Computed values

HSE06 hybrid DFT gives monoclinic ordered Cs₁.₅Rb₀.₅PdTe₂ in C2 (under an applied pressure of 4 GPa) a theoretical band gap E_g of 1.19 eV.
HSE12s gives 2H-gold (uniaxial strain ∥ [112̄0]: +0.5%) (remark: doubtful: the k-mesh, or the interpolation on it, may be too coarse) a lowest zone-center optical phonon frequency (negative if imaginary) of 46.54 cm-1.
r2SCAN+rVV10 predicts that cubic Nb1 Ti2 in Fd3̄m has a near-Fermi-level density of states (DOS, window half-width ≈ 0.2 eV) of 1.295 states/eV per atom, a degree of spin polarisation around E_F of -2.27 % and a highest spin magnetic moment among all atomic sites of 0.794 μ_B.
PET-OMat-S (machine-learned potential) predicts that rock-salt cadmium(II) oxide (remark: without LO-TO splitting) has a highest-frequency Γ mode without LO–TO splitting of 232 cm-1. As measured, it has a highest zone-centre phonon of 262 cm⁻¹ (rocksalt, infrared measurements).
HSE06 hybrid DFT gives orthorhombic Cu1 Ir2 Y2 in Immm (uniaxially strained by -4.5% along [010], zero transverse strain) a lowest zone-center optical phonon frequency (negative if imaginary) of 94.98 cm-1.
r2SCAN meta-GGA predicts that Nb4VC2N3 in P-6m2 has a near-Fermi-level density of states (DOS, window half-width ≈ 0.2 eV) of 0.480 states/eV per atom.
r2SCAN meta-GGA predicts that rhombohedral O8 Pb1 Rb2 Se2 in R3̄m (remark: without LO-TO splitting) has a highest-frequency Γ mode without LO–TO splitting of 905 cm-1.
HSE06 hybrid DFT predicts that Al4CS4 in Cmc21 has a mass per unit volume of 2.316 g/cm3, a ⟨d_NN⟩ of 2.100 Å, a lattice parameter a of 6.790 Å, a length of lattice vector b of 10.09 Å, a c of 10.39 Å and an average distance between S and its 3 nearest neighbours of 2.296 Å.
r2SCAN+D3(BJ) predicts that tetragonal Ga2 Nb1 Ti1 in P4/mmm has a near-Fermi-level density of states (DOS, window half-width ≈ 0.2 eV) of 0.439 states/eV per atom and an average Fermi velocity of 5.529 10⁵ m/s.
r2SCAN+D3(BJ) predicts that AsSBr in P-1 (at 2 GPa) (remark: doubtful: it relaxed to a cell whose proportions differ from the given one's by over 8%) has a theoretical band gap E_g of 1.46 eV. As measured, AsSBr (phase not stated) at ambient pressure has a band gap of 2.5 eV (temperature dependence of conductivity).
r2SCAN50+SOC predicts that trigonal Hf2 Pt1 S6 in P3̄m1 has a theoretical band gap E_g of 3.91 eV.
optPBE-vdW gives tetragonal Al1 Cu1 Hf1 in P4/nmm a V/N of 17.0 Å³ per atom.
MACE-MPA-0 (machine-learned potential) gives tetragonal ordered Mg₀.₂₅Hg₀.₇₅S in I4̄2m an E_f of -0.45 eV atom⁻¹.
r2SCAN meta-GGA predicts that monoclinic Pd1 Sc5 in C2/m has a lowest zone-center optical phonon frequency (negative if imaginary) of 88.05 cm-1.
DFT (PBEsol) predicts that tetragonal Cu3 Hf2 Rh1 in P4mm (under an applied pressure of 8 GPa) has a V/N of 14.3 Å³ per atom.
HSE06 hybrid DFT gives HfNbIn in I4mm a theoretical band gap E_g of 0.00 eV.